Computed values

## MgLuCu2 intermetallic [Fm-3m]
PET-OMat-S (machine-learned potential) results
longitudinal speed of sound in a polycrystal: 3.619 km/s
transverse speed of sound in a polycrystal: 1.744 km/s
elastic Debye temperature: 225.0 K

## Mg2GeO4 [I-42d]
DFT (r2SCAN) results
bulk modulus: 102 GPa
expt.: Mg2GeO4 (olivine, Pnma): bulk modulus 122.6 GPa (298 K)

## KBiSTe [R3m]
DFT (PBEsol) results
shear modulus (Hill average): 18.69 GPa
Young's modulus (Hill average): 47.20 GPa
elastic constant C11: 64.12 GPa
elastic constant C12: 19.49 GPa
elastic constant C13: 20.98 GPa

## In5PSb4 [I-4], 3 GPa
DFT (PBEsol) results
bulk modulus: 60 GPa

## CrPt6Bi intermetallic [P4/mmm]
MACE-MPA-0 (machine-learned potential) results
remark: without LO-TO splitting
highest zone-center phonon frequency: 195 cm⁻¹

## PbCd2HgSe4 (lead cadmium mercury selenide) [C2]
PET-OMat-S (machine-learned potential) results
volume: 32.7 Å³ per atom

## NbCo4Ti5 intermetallic [P4/mmm]
PET-OMat-S (machine-learned potential) results
bulk modulus: 149 GPa

## MoCoGe (molybdenum cobalt germanide) [Pnma], 6 GPa
mBEEF results
remark: doubtful: the average over energy may be far from the value at the Fermi level itself, and can even change the other way
density of states within about 0.4 eV of the Fermi level: 0.814 states/eV per atom

## MnFe3PtPd intermetallic [Pmm2]
DFT (r2SCAN) results
net magnetic moment: 2.28 μB per atom

## Cd2STe [Pmc21]
PET-OMat-S (machine-learned potential) results
bulk modulus: 42 GPa

## SnSi3CGe3 [P3m1]
DFT (r2SCAN) results
formation energy: 0.21 eV per atom

## TaAgCu4 intermetallic [F-43m], fixed TaRhCu4 cell
SCAN+rVV10 results
density of states within about 0.2 eV of the Fermi level: 0.191 states/eV per atom

## PbCu2O2 (lead copper oxide) [I41/amd]
DFT (r2SCAN) results
calculated smallest direct gap: 1.271 eV
expt.: PbCu2O2 (C2/c): band gap 1.7 eV (powder, optical measurement)

## CaCu2O3 (calcium copper oxide) [Cmmm]
PBEsol+DMFT results
largest lasting moment of a d shell in the paramagnet: 0.784 μB
largest instantaneous moment of a d shell: 0.916 μB

## Zr3TiC2Sn2 [P3m1]
r²SCAN+SOC results
remark: doubtful: it includes the strain energy of another functional's geometry
formation energy: -0.87 eV per atom

## TiRuSi [Pnma], -1% uniaxial strain along [010]
DFT (PBEsol) results
remark: doubtful: the average over energy may be far from the value at the Fermi level itself, and can even change the other way
density of states within about 0.4 eV of the Fermi level: 0.611 states/eV per atom